Q: What does DFT-r2SCAN give for Ca3H2I4 [I4/mmm, tetragonal]?
A: The lattice constant a is 9.051 Å, the lattice constant c is 8.596 Å, the density is 2.971 g/cm³, the mean distance to the nearest neighbour is 2.650 Å and the shortest distance between two atoms is 2.149 Å.

Task: estimate the DFT-PBEsol result for a Cu-for-Zn substitution (CuZn) in a sheet of ZnGa2S4 (zinc thiogallate) (1 of 4 replaced).
Answer: lattice constant a 3.638 Å, height between the outermost atoms 8.973 Å, mean distance from the doped site to its 6 nearest neighbours 2.411 Å and change in area per atom -0.916 %

Q: What does DFT-r2SCAN give for In5GaN6 [P3m1, trigonal]?
A: The lattice constant a is 3.490 Å and the lattice constant c is 16.99 Å.

Task: estimate the DFT-PBEsol result for Cs3AlO3 [P21/c].
Answer: lattice constant a 7.799 Å, lattice constant b 12.83 Å, lattice constant c 7.087 Å and β of the conventional cell 114.0 °

Q: What does DFT-r2SCAN give for Cd6Se5Te [P3m1]?
A: The lattice constant a is 4.390 Å and the lattice constant c is 21.49 Å.

Task: estimate the DFT-r2SCAN result for GeSi3C3Sn [P3m1, trigonal].
Answer: lattice constant a 3.381 Å and lattice constant c 11.38 Å

Q: What does rev-vdW-DF2 give for AlB5N6 [Cm, monoclinic]?
A: The lattice constant a is 4.514 Å, the lattice constant b is 7.809 Å, the lattice constant c is 6.105 Å, the density is 2.637 g/cm³, the mean distance to the nearest neighbour is 1.489 Å and the β of the conventional cell is 105.0 °.

Q: What does DFT-PBEsol give for ordered Hf0.5Zr0.5O2 [P21/c, monoclinic]?
A: The lattice constant a is 5.816 Å, the lattice constant b is 4.841 Å, the lattice constant c is 5.815 Å, the density is 7.336 g/cm³, the mean distance to the nearest neighbour is 2.088 Å and the β of the conventional cell is 112.7 °.

Q: What does DFT-r2SCAN give for a H-for-O substitution (HO) (next to 3 Mg and 1 Zn) in MgZn2O3 [P3m1, trigonal] (1 of 12 replaced)?
A: The lattice constant a is 3.258 Å, the lattice constant c is 7.890 Å, the mean distance from the doped site to its 4 nearest neighbours is 2.090 Å and the change in volume per atom is 2.115 %.

Task: estimate the DFT-PBE result for an O-for-N substitution (ON) (next to 3 Al and 3 Y) in YInAlN3 [P3m1, trigonal] (1 of 12 replaced).
Answer: lattice constant a 3.245 Å, lattice constant c 7.949 Å, mean distance from the doped site to its 6 nearest neighbours 2.340 Å and change in volume per atom -0.031 %

Q: What does DFT-PBEsol give for Rb2PdC2 [P-3m1, trigonal]?
A: The lattice constant a is 5.338 Å, the lattice constant c is 5.235 Å, the density is 3.874 g/cm³, the mean distance to the nearest neighbour is 2.155 Å and the mean distance from Pd to its 2 nearest neighbours is 1.981 Å.
In the lab, it shows a = 5.323, c = 5.299 Å (4 K, neutron powder diffraction).

Task: estimate the DFT-r2SCAN result for a Mg-for-Al substitution (MgAl) (next to 2 As and 2 P) in Ga3Al2P3As2 [Cm, monoclinic] (doped with 16.7% magnesium).
Answer: lattice constant a 13.09 Å, lattice constant b 3.915 Å, lattice constant c 9.636 Å, mean distance from the doped site to its 4 nearest neighbours 2.515 Å and change in volume per atom 0.963 %

Task: estimate the DFT-PBE result for Co2Ni2SiGe [Pm].
Answer: lattice constant a 5.070 Å, lattice constant b 3.746 Å, lattice constant c 7.160 Å and β of the conventional cell 90.19 °

Task: estimate the PBE+D3(BJ) result for a Sb-for-Sn substitution (SbSn) in ordered Sn0.5Ge0.5S2 [P3m1, trigonal] (1 of 4 replaced).
Answer: lattice constant a 3.543 Å, lattice constant c 11.53 Å, mean distance from the doped site to its 6 nearest neighbours 2.581 Å and change in volume per atom -0.120 %

Q: What does DFT-PBEsol give for NaLaTi2O6 [P4/mmm]?
A: The lattice constant a is 3.849 Å, the lattice constant c is 7.788 Å, the density is 5.090 g/cm³, the mean distance to the nearest neighbour is 2.075 Å and the mean distance from Na to its 12 nearest neighbours is 2.799 Å.

Q: What does DFT-PBE give for O substituting for N (site 3 of 4) in α-Si3N4 [P31c] (1 in 16)?
A: The lattice constant a is 7.832 Å, the lattice constant c is 5.711 Å, the mean distance from the doped site to its 3 nearest neighbours is 1.920 Å and the change in volume per atom is 1.376 %.